Computed values

ScCo₂Sn in Fm3̄m, #225, at 5 GPa; GGA-PBEsol; average volume per atom: 13.9 Å^3/atom; vs measured: ScCo2Sn (Fm-3m) at ambient pressure: volume 14.81 Å³/atom (diffraction)